We ran Boltzmann equation in r²SCAN on delafossite CuO$_{2}$Y (space group #166) and found that its off-diagonal fraction κ$_{OD}$/κ$_{L}$ at room temperature (BTE, r2SCAN) is 0.47 %, its max-to-min anisotropy ratio of the phonon thermal conductivity at room temperature from r²SCAN BTE calculations is 1.39, its lattice thermal conductivity along the least conductive direction at room temperature (BTE, r2SCAN) is 18.17 W/m·K, its r2SCAN BTE mode-averaged phonon linewidth normalized by frequency at room temperature is 1.76 % and its orientationally averaged κ$_{lat}$ at room temperature from r2SCAN is 20.5 W/m·K.
When a (110)-oriented surface of CuHg$_{2}$InS$_{4}$ (space group #31) is calculated with r²SCAN, the surface energy σ is 0.23 J/m^2.
We ran r²SCAN on Ti3Ga2N (space group P4132) and found that its total magnetic moment per atom is 0.00 μB/atom.
When a (010)-oriented surface of Ruddlesden-Popper Ca$_{4}$O$_{10}$Ti$_{3}$ is calculated with r²SCAN, the surface energy σ is 1.06 J/m^2.
We ran r²SCAN, from the Fermi surface on Zr3Zn3N (space group Fd-3m) and found that its average unscreened plasma frequency is 1.92 eV.
We ran phonons alone in PBEsol, with the spins held in order, at 300 K on Cu$_{5}$Mn (space group #12) and found that its electron mean free path due to electron-phonon scattering at room temperature is 32.1 nm and its electron-phonon resistivity ρ$_{e}$-ph at room temperature is 3.81 μΩ-cm.
We ran r²SCAN on CCr$_{2}$PrSi$_{2}$ (space group #123) and found that its ρ is 5.89 g/cm³, its decomposition energy (negative if stable) is 33 meV atom⁻¹ and its density of states at the Fermi level is 0.42 per eV per atom.
When Ag$_{3}$Hg$_{2}$In$_{3}$Te$_{8}$ (space group #81) is calculated with HSE06, the calculated E$_{g}$ is 0.69 eV.
When Ac$_{5}$GeTe$_{4}$ (space group #87) is calculated with PBEsol, the total magnetic moment per atom is 0.00 μB/atom.
We ran HSEsol on Zn2Si2As3P (space group C2) and found that its static relative permittivity is 11.5.
We ran r²SCAN on Al$_{4}$LaMg$_{8}$ (space group #139) and found that its formation energy is -0.12 eV atom⁻¹.
When Ca$_{3}$N$_{3}$Ta (space group #63) is calculated with HSE06, the calculated E$_{g}$ is 1.19 eV.
When Al4Sb3As (space group P-43m) is calculated with Boltzmann equation in r²SCAN+rVV10, the off-diagonal fraction κ$_{OD}$/κ$_{L}$ at room temperature (BTE, r2SCAN) is 0.48 %, the max-to-min anisotropy ratio of the phonon thermal conductivity at room temperature from r²SCAN BTE calculations is 1.00, the lattice thermal conductivity along the least conductive direction at room temperature (BTE, r2SCAN) is 43.72 W/m·K, the r2SCAN BTE mode-averaged phonon linewidth normalized by frequency at room temperature is 0.27 % and the r²SCAN+rVV10 κ$_{l}$,avg at room temperature is 43.7 W/m·K.
We ran isotropic Eliashberg theory in r²SCAN on C$_{2}$SnTa$_{4}$ (space group #63) and found that its isotropic Eliashberg T$_{c}$ (r2SCAN) is 3.1 K.
We ran PBEsol on Ba$_{2}$In$_{3}$Pt (space group #8) and found that its G-modulus is 14 GPa and its tensile modulus is 38 GPa.
When PtVO4 (space group I41md) is calculated with r²SCAN+U, the mean free path at which the normalized cumulative κ$_{ph}$ reaches 0.5 at room temperature in r²SCAN+U BTE calculations is 97.4 nm and the 4-phonon to total scattering rate ratio τ$_{4ph}$⁻¹/τ$_{tot}$⁻¹ for heat-carrying modes (phonon BTE, r2SCAN+U, 300 K) is 3.0 %.
We ran PBEsol on Ni$_{13}$Ti$_{3}$ (space group #123) and found that its volume per atom is 11.0 Å^3/atom.
When Sn$_{3}$SrTe$_{4}$ (space group #166) (temperature: 600, bands: hse06, carriers: holes, doping: 19) is calculated with AMSET without the carriers' screening of phonons (r²SCAN's bands fitted to HSE06's, with spin-orbit coupling), the Seebeck coefficient calculated with AMSET at 600 K and a hole concentration of 10¹⁹ cm⁻³ is 164 μV K⁻¹, the peak thermoelectric power factor (PF) for holes calculated with AMSET at 600 K is 3.5 μW/(cm K²), the p-type PF_max (AMSET, best axis, 600 K) is 10.7 μW/(cm K²), the AMSET p-type PF_best/PF_worst at 600 K and the optimal doping for the best axis is 4.2 and the dimensionless figure of merit at 600 K, optimized over hole concentration, for an assumed phonon thermal conductivity is 0.19.
When AsCdP (space group #33) is calculated with HSE06, the calculated E$_{g}$ is 1.83 eV.
We ran r²SCAN on Al$_{3}$Y$_{2}$ (space group #43) and found that its root-mean-square Fermi speed ⟨v_F²⟩^(1/2) is 2.93 10⁵ m/s, its ω$_{p}$ (E ∥ a) is 3.06 eV, its ω$_{p}$,b is 1.99 eV and its ω$_{p}$ (E ∥ c) is 2.85 eV.
We ran r²SCAN+rVV10 on In$_{2}$MgSr (space group #62) and found that its K$_{0}$ is 41 GPa.
We ran r²SCAN on C$_{2}$NTi$_{6}$ (space group #136) and found that its ρ$_{ph}$(300 K) along the best-conducting direction (r2SCAN, SOC-corrected where applicable) is 21.30 μΩ-cm.
We ran G0W0 with spin-orbit coupling on Nb$_{6}$O$_{16}$Sr (space group #8) and found that its calculated E$_{g}$ is 4.02 eV.
When Rh$_{5}$TaTi$_{6}$ (space group #47) (non-spin-polarized) is calculated with r²SCAN, the formation energy is -0.68 eV atom⁻¹.
When Bi$_{2}$Se$_{7}$Sn$_{4}$ (space group #12) is calculated with r²SCAN+rVV10, at 300 K with vibrations, the r2SCAN volume at room temperature including vibrational effects is 28.99 Å^3/atom.
When CaFe2O4-type BaDy$_{2}$S$_{4}$ is calculated with HSE06 (remark: 4f levels left out), the calculated E$_{g}$ is 2.62 eV.
When NaO$_{21}$Ra$_{3}$Ta$_{3}$Ti$_{5}$ (space group #36) is calculated with r²SCAN, the G-modulus is 82 GPa and the tensile modulus is 209 GPa.
We ran r²SCAN+rVV10 on DySbTe$_{3}$ (space group #160) and found that its formation energy is -0.87 eV atom⁻¹.
When V2SiO5 (space group I41/amd) is calculated with r²SCAN, the phonon mean free path at 50% cumulative lattice thermal conductivity at room temperature (BTE, r2SCAN) is 11.9 nm and the four-phonon contribution to the total scattering rate of heat-carrying phonons at room temperature (BTE, r2SCAN) is 6.9 %.
When Cu$_{5}$O$_{10}$V$_{2}$ (space group #14) is calculated with r²SCANh, the volume per atom is 11.6 Å^3/atom. In experiments on it, the volume is 11.50 Å³/atom (diffraction).
We ran PBEsol on the (0001) surface of Y2CH (space group R-3m) and found that its surface energy σ is 0.76 J/m^2.
We ran HSE06, without spin-orbit coupling on orthorhombic BeSiN2 (space group Pna21) and found that its calculated photodiode band gap is 6.50 eV.